{"compound": "tetragonal Sc1 Tb1 Te1", "space_group": "P4/nmm", "system": "(0 0 1) face", "method": "DFT-PBEsol", "surface energy [J/m²]": 1.11}
{"compound": "K3NdSb2O6", "space_group": "P-3", "method": "DFT-r2SCAN", "volume [Å³ per atom]": 19.6}
{"compound": "trigonal Ge1 In1 O3", "space_group": "P-31m", "method": "ensemble Monte Carlo (on r²SCAN's valleys corrected by HSE06)", "mean velocity of electrons over their first 50 nm at 100 kV/cm [10⁷ cm/s]": 1.60, "drift velocity of electrons at 100 kV/cm [10⁷ cm/s]": 1.70}
{"compound": "Cs2Se", "space_group": "Pnma", "method": "HSE06+D3", "calculated band gap [eV]": 3.03}
{"compound": "ZnGaSbTe", "space_group": "R3m", "method": "HSE06+D3", "calculated least direct gap [eV]": 1.46, "calculated band gap with spin-orbit coupling [eV]": 1.20, "density [g/cm³]": 5.78, "energy above competing phases [meV/atom]": 29}
{"compound": "tetragonal Ca1 O2 V1", "space_group": "I41/amd", "method": "DFT-r2SCAN", "shear modulus [GPa]": 90, "Young's modulus [GPa]": 225}
{"compound": "orthorhombic Al2 Se1 Te2", "space_group": "Imm2", "method": "r²SCAN+rVV10", "density [g/cm³]": 4.33, "energy above competing phases [meV/atom]": 22, "cohesive energy [eV/atom]": 3.71}
{"compound": "monoclinic Cd2 O5 Te1", "space_group": "C2/c", "method": "PBE0", "energy of formation [eV per atom]": -1.10}
{"compound": "triclinic Lu4 O12 Zr3", "space_group": "P-1", "method": "DFT-r2SCAN", "lattice thermal conductivity in its best direction at 300 K by the Boltzmann equation in r2SCAN [W/(m K)]": 5.61}
{"compound": "tetragonal Si2 Ti1 Zr2", "space_group": "P4/mbm", "method": "DFT-r2SCAN", "density [g/cm³]": 5.35, "energy above competing phases [meV/atom]": 21, "cohesive energy [eV/atom]": 5.98, "states at Fermi level [per eV per atom]": 0.39}
{"compound": "YHfSn", "space_group": "P4/nmm", "method": "DFT-r2SCAN", "volume [Å³ per atom]": 25.8}
{"compound": "GaAl2N3", "space_group": "Cm", "method": "DFT-HSE06", "calculated least direct gap [eV]": 4.71, "density [g/cm³]": 4.28, "energy above competing phases [meV/atom]": 6, "experiment": "GaAl2N3 (alloy, P63mc): band gap = 4.87 eV (film, optical transmittance and reflectance)"}
{"compound": "orthorhombic Br2 Eu1", "space_group": "Pnnm", "method": "Boltzmann equation in r²SCAN", "share of the lattice thermal conductivity that is tunnelling between modes at 300 K by the Boltzmann equation in r2SCAN [%]": 18.62, "mean width of the phonons, as a share of their frequency, at 300 K by the Boltzmann equation in r2SCAN [%]": 6.60}
{"compound": "Fe3Co4Si", "space_group": "I4/mmm", "method": "r²SCAN, for the best-conducting or the mean polarisation", "remark": "above a zero of ε1 at 1.13 eV that is too damped to count", "energy of the lowest plasmon for the best-conducting or the mean polarisation [eV]": 17.72}
{"compound": "orthorhombic Ca2 Hf1 O4", "space_group": "Pbam", "method": "Boltzmann equation in r²SCAN", "share of the lattice thermal conductivity that is tunnelling between modes at 300 K by the Boltzmann equation in r2SCAN [%]": 4.24, "ratio of the best direction's lattice thermal conductivity to the worst's at 300 K by the Boltzmann equation in r2SCAN": 2.43, "lattice thermal conductivity in r2SCAN at 300 K in the worst direction [W/(m K)]": 6.10, "mean width of the phonons, as a share of their frequency, at 300 K by the Boltzmann equation in r2SCAN [%]": 1.88, "mean lattice thermal conductivity at 300 K by the Boltzmann equation in r2SCAN [W/(m K)]": 9.20}
{"compound": "hexagonal Al3 Ta4", "space_group": "P6/mmm", "method": "DFT-r2SCAN", "volume [Å³ per atom]": 16.6}